Computed values

compound & symmetry & case & functional & remark & result & experimental value \\
\hline
ferroelectric LiNbO3 & R3c & +0.5% biaxial strain in the (11-20) plane & DFT-PBEsol & without LO-TO splitting & top zone-centre optical mode 873 cm-1 & unstrained LiNbO3 (R-3): highest zone-centre phonon = 738 cm⁻¹ (powder, Raman scattering) \\
Ca$_{3}$SnPb$_{2}$Se$_{6}$ & #12 & - & DFT (LDA) & doubtful: it includes the strain energy of another functional's geometry & ΔH$_{f}$ -1.27 eV/atom & - \\
BaFeRhP$_{2}$ & #119 & -0.5% [001] uniaxial strain & r2SCAN+rVV10 & - & electronic density of states near the Fermi level (within about 0.2 eV) 0.369 states/eV per atom; energy difference ΔE with respect to the unstrained lattice 0.152 meV/atom; uniaxial normal stress (compression negative) -0.555 GPa & - \\
B$_{2}$Ga$_{2}$Al$_{3}$As$_{7}$ & #160 & - & DFT-PBEsol & doubtful: the gap is so narrow that the bands may be inverted & CBM effective mass 0.09 m0 & - \\
Sc3AsS2 & Immm & - & HSEsol & - & bulk elastic modulus 108 GPa & - \\
CdZnSc4O8 & F-43m & on the lattice of CdZnIn4O8 & DFT-PBEsol & - & computed E$_{g}$^dir 2.710 eV & - \\
Li$_{3}$InMn$_{4}$Sn$_{4}$ & #107 & - & MACE-MPA-0 (machine-learned potential) & - & V/N 20.2 Å^3/atom & - \\
RbCs$_{3}$KF$_{5}$ & #8 & - & DFT-r2SCAN & doubtful & harmonic mean of the directional hole effective masses 5.353 m0 & - \\